revPBE predicts that tetragonal YB₄ in P4/mbm has a cell volume per atom of 10.3 Å³/atom. Experimentally, it has a volume of 10.16 Å³/atom (diffraction).
r2SCAN+rVV10 gives YGa in Cmcm a magnetic moment of 0.13 μB/atom.
DFT-r2SCAN gives 211 MAX phase Ta₂AlC a cell volume per atom of 14.3 Å³/atom.
DFT-r2SCAN predicts that rhombohedral Na₂Ta₄O₁₁ in R3̄c has a lattice constant a of 6.210 Å and a cell length c of 36.691 Å. Experiment gives Na2Ta4O11 (R-3c) a = 6.198 Å (natrotantite).
SCAN gives TmZn in Pm-3m a shear modulus (isotropic average) of 39.8 GPa, an isotropic modulus of elasticity E of 101 GPa, a polycrystalline Poisson's ratio ν of 0.269, a C11 of 107 GPa, a C12 of 55.6 GPa and a C13 of 55.6 GPa. When it is measured, the shear modulus is 38.1 GPa (single crystal, 300 K, Hill average of measured single-crystal elastic constants), the Young's modulus is 97 GPa (single crystal, 300 K, Hill average of measured single-crystal elastic constants), the Poisson's ratio is 0.27 (single crystal, 300 K, Hill average of measured single-crystal elastic constants), the C11 is 103.03 GPa (300 K) and the C12 is 55.23 GPa (300 K).
DFT-HSE06 predicts that O3-LiCoO₂ has a shear modulus (isotropic average) of 104 GPa, an isotropic modulus of elasticity E of 258 GPa, a polycrystalline Poisson's ratio ν of 0.243, a C11 of 420 GPa, a C12 of 108 GPa and a C13 of 64.1 GPa. Measurements on it find a shear modulus of 80 GPa (pulse-echo ultrasound), a Young's modulus of 191 GPa (nanoindentation) and a Poisson's ratio of 0.24 (pulse-echo ultrasound).
DFT-PBEsol gives tetragonal Rh₂FeSn in I4/mmm a magnetic moment of 0.95 μB/atom. As measured, Rh2FeSn (I4/mmm) has a saturation moment per atom of 0.76 μB (tetragonally distorted Heusler, from low-field study).
HISS gives tetragonal CsAuI₃ perovskite (geometry from r2SCAN plus rVV10 nonlocal correlation) a calculated min. direct gap of 0.93 eV. Experimentally, it has a band gap of 1.06 eV (powder, optical absorption edge).